According to r2SCAN, Zr₈CrCo₁₅ (space group R3̄m, no. 166) has a cell volume per atom of 14 Å^3/atom.
In experiments on RbPO3 (P21/c), the volume is 16.50 Å³/atom (diffraction). At the r2SCAN level, RbPO3 (space group P21/c) shows a cell volume per atom of 17 Å^3/atom.
At the r²SCAN+rVV10 level, BiCuInSe4 (space group P-3m1) shows a cell volume per atom of 27 Å^3/atom.
According to r2SCAN, Nb₃C (space group C2/m, no. 12) has a cell volume per atom of 15 Å^3/atom.
At the r2SCAN level, Y₂ScH₆ (space group Immm, no. 71) shows a cell volume per atom of 11 Å^3/atom.
According to r²SCAN+U+rVV10, Ni₁₄O₁₃F₂ (space group R3̄m, no. 166) has a cell volume per atom of 9 Å^3/atom.
At the PBEsol level, Y2Ti2O7 (space group C2/m) shows a rigidity modulus of 37 GPa and a Young's modulus (Y) of 101 GPa.
According to r²SCAN+U+rVV10, Ni₄O₃(OH)₂ (space group P3̄m1, no. 164) has a B0 of 125 GPa.